Calculated properties

formula & space group & system & functional & remark & result & measured \\
\hline
MgO & Pm-3n & - & DFT (PBE) & - & εs 4.6 & MgO (phase not stated): static permittivity 9.8 (single crystal, 80 K, at 8 GHz) \\
Co6PtNi & P-6m2 & -0.8% uniaxial strain along [0001] & SevenNet-l3i5 (machine-learned potential) & - & volume 11.5 Å^3/atom & - \\
GeSi₅ & Pmma & -0.8% [010] uniaxial strain & r2SCAN meta-GGA & doubtful: the k-points may have missed a band edge, or a crossing of bands & calculated energy band gap 0.71 eV & - \\
SnSiO₄ & C222₁ & +1% (001) biaxial strain & MACE-MPA-0 (machine-learned potential) & - & volume 18.2 Å^3/atom & - \\
Ga2NP & P3m1 & - & PET-OMAD-S (machine-learned potential) & - & volume 15.5 Å^3/atom & - \\
Sr₂OSe & R3̄m & - & PBE+D3(BJ) & - & effective mass of electrons 0.43 m_e & - \\
AuInCl₄ & C2/m & P = 2 GPa & GW (G0W0@PBE) & - & calculated energy band gap 2.35 eV & - \\
Ni₂InSb & Fm3̄m & - & DFT (PBE) & - & average DOS within approximately ±0.2 eV of the Fermi level 0.523 states/eV per atom; average Fermi velocity 4.691 10⁵ m/s & - \\
GaAl2P3 & P3m1 & - & DFT (PBEsol) & - & unit-cell parameter a 3.861 Å; lattice parameter c 9.455 Å; theoretical density 2.946 g/cc; average distance from each atom to its closest neighbor 2.363 Å & - \\
zuktamrurite (iron diphosphide) & - & - & GW (G0W0@PBE) & - & calculated lowest direct band-gap energy E_dir 0.914 eV & - \\
InGaAlAs3 & Cm & Cm order with 71% unlike pairs & HSE06@PBE & - & calculated energy band gap 1.49 eV & - \\
Li2CoGeO4 & P2/m & - & SevenNet-0 (machine-learned potential) & without LO-TO splitting & maximum zone-center phonon frequency (no LO-TO splitting) 549 cm^-1 & - \\
K₃LiMn₂F₈ & P3̄m1 & - & PBE+U & - & unit-cell parameter a 5.920 Å; lattice parameter c 7.703 Å & - \\
ZrTi₂N₃ & P3̄m1 & +1.5% [0001] uniaxial strain & DFT (PBEsol) & - & volume 10.2 Å^3/atom & - \\
zirconium oxide & Pbcn & - & PET-OMAD-S (machine-learned potential) & doubtful: it relaxed to a cell whose proportions differ from the given one's by over 8% & volume 11.1 Å^3/atom & ZrO2 (P21/c): volume 11.70 Å³/atom (diffraction) \\
YSc₂InN₄ & I4̄m2 & -3% axial strain along [001] at fixed cross-section & DFT (PBEsol) & - & strain energy Es 13.86 meV per atom; uniaxial stress (tension positive) -12.44 GPa & - \\
tetragonal perovskite barium titanium oxide & - & cell parameters taken from PbTiO₃ & HSE06 hybrid DFT & - & calculated energy band gap 3.32 eV & unstrained BaTiO3 (tetragonal, P4mm): band gap 3.3 eV \\
Ge4SSe3 & Pm & -1.6% biaxial strain in the (001) plane & DFT-LDA & doubtful & harmonic mean of the directional hole effective masses 0.513 m_e & - \\
HfMo₂N₃ & Cm & - & WC & doubtful: it includes the strain energy of another functional's geometry & formation enthalpy -0.91 eV atom⁻¹ & - \\
Ga3Al2NSb4 & Imm2 & - & PET-OMAD-S (machine-learned potential) & without LO-TO splitting & maximum zone-center phonon frequency (no LO-TO splitting) 373 cm^-1 & - \\
Cs₃KRb₂Cl₃Br₃ & Cmm2 & +3.6% biaxial strain parallel to (010), zero out-of-plane strain & DFT (PBE) & - & average distance from each atom to its closest neighbor 3.583 Å; min. Rb–1NN distance 3.559 Å; maximum first-shell bond length around rubidium 4.484 Å & - \\
BaCaTi₂O₆ & P4/mmm & [110]–[001] shear strain: +6.75% & DFT (PBE) & - & calculated lowest direct band-gap energy E_dir 1.978 eV & - \\
γ-Ba₄Ta₂O₉ & P6₃/m & -1.2% (0001) biaxial strain & PET-OMAD-S (machine-learned potential) & - & volume 17.3 Å^3/atom & unstrained Ba4Ta2O9 (P63/m): volume 17.83 Å³/atom (diffraction) \\
HfSeO & - & 2D form, under an in-plane biaxial strain of +0.5% & r2SCAN meta-GGA & - & strain energy Es 0.764 meV per atom; average in-plane stress σ2D (+ tensile, − compressive) 0.823 N/m & - \\
NbSSe & P6₃mc & - & LDA (VWN) & - & calculated energy band gap 0.00 eV & - \\
HfZrGe₂O₈ & I4̄ & +2% (001) biaxial strain & DFT (PBE) & - & effective mass of electrons 0.83 m_e & - \\
CdHgTe₂ & P4̄m2 & - & r2SCAN meta-GGA & - & volume 35.4 Å^3/atom & - \\
AlB2-type molybdenum diboride & - & [0001]–[112̄0] shear strain: +2.25% & DFT (PBEsol) & doubtful: differences from other cells or methods may come from unequal k-meshes, smearings or other settings & lowest Γ-point phonon frequency excluding acoustic modes (imaginary reported as negative) 291.7 cm^-1 & - \\
HfTe2 & P-3m1 & - & PBE+D3(BJ) & doubtful & Drude plasma energy ħω_p averaged over directions 2.897 eV & - \\
D019 V₃Sn & - & P = 2 GPa & MS2 & - & average DOS within approximately ±0.2 eV of the Fermi level 1.102 states/eV per atom & - \\
In₂AlNSb₂ & Imm2 & - & DFT (PBEsol) & - & theoretical density 5.824 g/cc; average distance from each atom to its closest neighbor 2.412 Å; unit-cell parameter a 3.262 Å; unit cell dimension b 4.513 Å; lattice parameter c 19.92 Å; average of the 4 shortest interatomic distances from the N site 2.107 Å & - \\
NbW₂CN₂ & P6̄m2 & -0.8% (0001) biaxial strain & PET-OMAD-S (machine-learned potential) & - & volume 10.2 Å^3/atom & - \\